Computed values

Cd$_2$SrAs$_2$ (P$\bar{3}$m1), (10$\bar{1}$1) face, film 3.4 angstroms in thickness
functional: GLLB-SC
computed direct band gap: 1.913 eV

InCu$_2$AlO$_4$ (P$\bar{3}$m1), (11$\bar{2}$0) face, film 6.2 angstroms in thickness
functional: HSEsol
computed direct band gap: 1.690 eV

Cd$_2$CaP$_2$ (P$\bar{3}$m1), (11$\bar{2}$0) face, film 4.3 angstroms in thickness
functional: PBE
computed direct band gap: 1.139 eV
measured: bulk Cd2CaP2 (P-3m1): band gap 1.58 eV (powder, photoluminescence)

GaCuAsCl (Cc)
functional: PBE+D4
computed direct band gap: 0.429 eV

AlInPAs (R3m), (11$\bar{2}$0) face, film 6.1 angstroms in thickness
functional: HSE06@PBE
computed direct band gap: 1.236 eV

InScYN$_3$ (I4mm), (110) face, film 9.5 angstroms in thickness
functional: HSE06
computed direct band gap: 1.622 eV

zinc oxide (ZnO), film, in (10$\bar{1}$0) orientation,, thickness ≈ 14 Å
functional: HSE06@PBE
computed direct band gap: 2.464 eV

CuPt-ordered GaAlAs2 (R3m), (11-20) surface, 8.1 Å film
functional: r2SCAN
computed direct band gap: 1.853 eV

GaNO$_4$ (I$\bar{4}$)
functional: r2SCAN
computed direct band gap: 5.614 eV

PbCaS$_2$ (R$\bar{3}$m), (11$\bar{2}$0) face, film 6.1 angstroms in thickness
functional: HSE06@PBE
computed direct band gap: 0.984 eV

HfTiO4 (Pc), (010) surface, 15.8 Å film
functional: HSE06
remark: doubtful: the cells may differ in a second way, such as a distortion that only some of them made, so their differences needn't come from the stated change
computed direct band gap: 5.043 eV

germanium carbide (GeC) (P$\bar{6}$m2), 2D sheet, 3L
functional: PBEsol
computed direct band gap: 1.510 eV

w-boron nitride, (11$\bar{2}$0) face, film 12.8 angstroms in thickness
functional: PBE0@PBE
computed direct band gap: 6.483 eV
measured: BN (hexagonal (layered), P63/mmc): smallest direct gap 6.42 eV (film, 300 K, photocurrent excitation spectroscopy)

aluminum nitride (AlN), (10$\bar{1}$0) face, film 5.4 angstroms in thickness
functional: PBE0@PBE
computed direct band gap: 4.636 eV
measured: bulk AlN (wurtzite, P63mc): band gap 6.2 eV (300 K, direct)

CdCl2 (R-3m), sheet, 1 layer
functional: LAK
computed direct band gap: 4.911 eV
measured: bulk CdCl2 (R-3m): band gap 6.4 eV (single crystal, near-normal-incidence reflectance)

Zn$_2$MgS$_2$Se (I$\bar{4}$m2), (100) face, film 4.0 angstroms in thickness
functional: HSE06@PBE
computed direct band gap: 3.686 eV

ordered Ge$_{0.25}$Si$_{0.75}$O$_2$ (Cmmm), (100) face, film 9.1 angstroms in thickness
functional: PBEsol
computed direct band gap: 2.868 eV

PdNa$_2$C$_2$ (P$\bar{3}$m1), (11$\bar{2}$0) face, film 8.9 angstroms in thickness
functional: r2SCAN
computed direct band gap: 0.842 eV
measured: bulk PdNa2C2 (P-3m1): smallest direct gap 2.09 eV (powder, diffuse reflectance)

CdPbTe$_2$ (R$\bar{3}$m), (11$\bar{2}$0) face, film 8.8 angstroms in thickness
functional: PBE
computed direct band gap: 1.052 eV

ordered In$_{0.5}$Al$_{0.5}$P (R3m), (11$\bar{2}$0) face, film 4.0 angstroms in thickness
functional: LDA
computed direct band gap: 2.086 eV
measured: In0.5Al0.5P (alloy, F-43m): smallest direct gap 2.69 eV (film, 5 K)

Pb$_5$SSe$_2$Te$_2$ (R3m), (11$\bar{2}$0) face, film 8.8 angstroms in thickness
functional: PBEsol
computed direct band gap: 1.042 eV

GaIn$_2$As$_3$ (Cc)
functional: r2SCAN
computed direct band gap: 0.329 eV

monoclinic silver carbonate, (001) face, film 4.9 angstroms in thickness
functional: LDA
computed direct band gap: 1.952 eV

CdI2-type nickel dioxide, 2D sheet, 3L
functional: HSE03
computed direct band gap: 2.551 eV